First-principles data

According to DFT-PBEsol, GaAl3Se6 (space group Cm) (+1.5% (001) biaxial strain) has a volume per atom of 28 Å3/atom. At the r2SCAN+D3(BJ) level, W3MoTe8 (space group Pm) shows a volume per atom of 26 Å3/atom. According to PBEsol+SOC, AuSbAs (space group P213) (at 4 GPa) has a volume per atom of 21 Å3/atom. At the DFT (LDA) level, CdI2-type SiS2 (space group P-3m1) shows a volume per atom of 17 Å3/atom. In experiments on SiS2 (I-42d), the volume is 21.34 Å³/atom (diffraction). At the rev-vdW-DF2 level, In5Ga3Se7S (space group P3m1) shows a volume per atom of 28 Å3/atom. At the DFT-PBEsol level, Heusler MnCo2Si (space group Fm-3m) (-1.6% biaxial strain in the (001) plane) shows a volume per atom of 11 Å3/atom. In the lab, unstrained MnCo2Si (Fm-3m) shows a volume of 11.09 Å³/atom (diffraction). According to PET-MAD-S 1.6 (machine-learned potential), Ti4N3 (space group Cmmm) has a volume per atom of 11 Å3/atom. At the r2SCAN+D3(BJ)-ATM level, C9H9ClN2O2 (space group P-1) shows a volume per atom of 10 Å3/atom. When C9H9ClN2O2 (P-1) is measured, the volume is 10.20 Å³/atom (298 K, diffraction). At the DFT-r2SCAN level, WRu6Ti5 (space group Cmmm) shows a volume per atom of 14 Å3/atom. According to DFT-PBEsol, CoNi2Li (space group P4/mmm) has a volume per atom of 11 Å3/atom. At the DFT-PBEsol level, Cr2Sr3O8 (space group R-3m) (uniaxial strain ε = -0.75% along [0001]) shows a volume per atom of 14 Å3/atom. As measured, unstrained Cr2Sr3O8 (R-3m) has a volume of 13.89 Å³/atom (diffraction). At the DFT-r2SCAN level, FeNb4Zr2As2 (space group Amm2) shows a volume per atom of 17 Å3/atom. At the DFT (LDA) level, Nb2CSTe (space group P3m1) shows a volume per atom of 17 Å3/atom. At the DFT-r2SCAN level, Nb2La2C3 (space group C2/m) shows a volume per atom of 18 Å3/atom. According to SevenNet-0 (machine-learned potential), Ba2Y2O4IBr (space group P4mm) has a volume per atom of 24 Å3/atom. At the DFT-r2SCAN level, VMoCr2N4 (space group P-6m2) (-2.25% (0001) biaxial strain) shows a volume per atom of 8 Å3/atom.